Calculated properties

TeO3 (R-3c), Mn substituting for Te, 6.25% Mn | GGA-PBEsol (remark: doubtful) | theoretical width of the largest electronic gap close to E_F 0.506 eV; vs lab value: undoped TeO3 (VF3-type rhombohedral (phase I, beta-TeO3), R-3c): band gap 3.25 eV (powder)
(100)-oriented ScSiZr surface (P4/nmm), 4.0 Å slab | r2SCAN meta-GGA | mean NN distance 2.665 Å | z_max − z_min of the slab's atomic positions 2.130 Å | shortest interatomic distance 2.635 Å
Cu5O8Zn (F-43m) | r2SCAN meta-GGA | a 8.244 Å
AgBS2 (I-42d) | HSE06 hybrid DFT | theoretical band gap 3.0 eV